{"compound": "cubic Ti3FeAl2B", "space_group": "Fd-3m, no. 227", "method": "PBE", "magnetization M [μB/atom]": 0.00}
{"compound": "cubic Mn2SiO4", "space_group": "Fd-3m, no. 227", "method": "PBEsol", "remark": "not the ground state", "maximum local spin moment [Bohr magnetons]": 4.368, "observed": "Mn2SiO4 (tephroite, Pnma): ordered moment 2.56 μB (single crystal, for Mn, 20 K, M1 site, antiferromagnetic component, in applied magnetic field, polarized neutron diffraction)"}
{"compound": "tetragonal ordered Sc0.6In0.4N", "space_group": "I4/mmm, no. 139", "system": "+1% (001) biaxial strain", "method": "RPBE", "theoretical minimum vertical band gap [eV]": 0.488}
{"compound": "vysotskite (PdS)", "space_group": "P42/m", "system": "at 12 GPa", "method": "PBEsol", "cell volume per atom [Å^3/atom]": 15.7, "observed": "PdS (P42/m) at ambient pressure: volume 17.08 Å³/atom (diffraction)"}
{"compound": "trigonal CuAgB2H8", "space_group": "P3m1, no. 156", "method": "rSCAN", "theoretical minimum vertical band gap [eV]": 2.772}
{"compound": "orthorhombic tridymite (SiO2)", "space_group": "C222_1, no. 20", "method": "Vashishta (force field)", "cell volume per atom [Å^3/atom]": 14.4, "observed": "volume 15.08 Å³/atom (diffraction)"}
{"compound": "cubic HfOS", "space_group": "P2_13, no. 198", "method": "HSE06@PBE", "theoretical bandgap [eV]": 4.11}
{"compound": "hexagonal ordered Hf0.5Zr0.5", "space_group": "P-6m2, no. 187", "system": "pressurized to 4.5 GPa", "method": "r2SCAN", "cell volume per atom [Å^3/atom]": 22.0}
{"compound": "Hf3Co3Ge2Si", "space_group": "P-6", "method": "MACE-MPA-0 (machine-learned potential)", "compression modulus [GPa]": 174}
{"compound": "orthorhombic BaSrHfTiO6", "space_group": "Pmmm, no. 47", "method": "HSE03", "theoretical minimum vertical band gap [eV]": 3.780}
{"compound": "rhombohedral ordered ScTe0.5Se0.5", "space_group": "R-3m, no. 166", "system": "same cell size and shape as Bi2TeSe", "method": "optB88-vdW", "D(E) averaged from about 0.2 eV below to about 0.2 eV above EF [states/eV per atom]": 1.170}
{"compound": "cubic SrHg", "space_group": "Pm-3m, no. 221", "method": "PBE+SOC", "D(E) averaged from about 0.2 eV below to about 0.2 eV above EF [states/eV per atom]": 0.658, "average band velocity magnitude at EF [10⁵ m/s]": 5.311}
{"compound": "cubic ZrNF", "space_group": "F-43m, no. 216", "method": "PBE+U", "cell volume per atom [Å^3/atom]": 11.8}
{"compound": "monoclinic ZrSn3S6Se2", "space_group": "Cm, no. 8", "method": "MACE-MPA-0 (machine-learned potential)", "cell volume per atom [Å^3/atom]": 25.1}
{"compound": "orthorhombic Fe5Pt2Ni4Ag", "space_group": "Pmm2, no. 25", "method": "PBEsol", "distance from Ni to its farthest first-shell neighbor [angstrom]": 2.604}
{"compound": "KMgBi", "space_group": "P4/nmm", "method": "r2SCAN", "theoretical bandgap [eV]": 0.93, "observed": "band gap 0.02 eV (single crystal, 5.2 K, scanning tunnelling spectroscopy)"}
{"compound": "tetragonal ordered Hg0.25Zn0.75S", "space_group": "P-4m2, no. 115", "system": "+2.4% (001) biaxial strain", "method": "GW (G0W0@PBE)", "theoretical minimum vertical band gap [eV]": 1.989}
{"compound": "TiN", "system": "same cell size and shape as HfN", "method": "WC", "D(E) averaged from about 0.2 eV below to about 0.2 eV above EF [states/eV per atom]": 0.567, "average band velocity magnitude at EF [10⁵ m/s]": 5.615}
{"compound": "Hg2SSe", "space_group": "P3m1", "system": "-2.25% biaxial strain in the (0001) plane, other dimensions held", "method": "Stillinger-Weber (force field)", "wavenumber of the lowest-lying optical phonon at the Brillouin zone centre (negative if imaginary) [cm-1]": 49.78}
{"compound": "orthorhombic PdPb4", "space_group": "Ccce, no. 68", "system": "+1% uniaxial strain parallel to [010]", "method": "PBEsol", "distance from Pd to its farthest first-shell neighbor [angstrom]": 2.906, "mean ε_trans [%]": -0.348}
{"compound": "orthorhombic AgAl3", "space_group": "Cmmm, no. 65", "method": "PBE", "remark": "doubtful", "average band velocity magnitude at EF [10⁵ m/s]": 10.81}
{"compound": "monoclinic TaNb2VO10", "space_group": "Pm, no. 6", "method": "PET-OMat-S (machine-learned potential)", "remark": "doubtful: it relaxed to a cell whose proportions differ from the given one's by over 8%", "wavenumber of the lowest-lying optical phonon at the Brillouin zone centre (negative if imaginary) [cm-1]": -197.6}
{"compound": "ZrHfCN", "space_group": "Cm", "method": "PBE", "cell volume per atom [Å^3/atom]": 12.4}
{"compound": "ZrSiC2", "space_group": "P63mc", "method": "LDA", "ΔEf [eV/atom]": 0.01}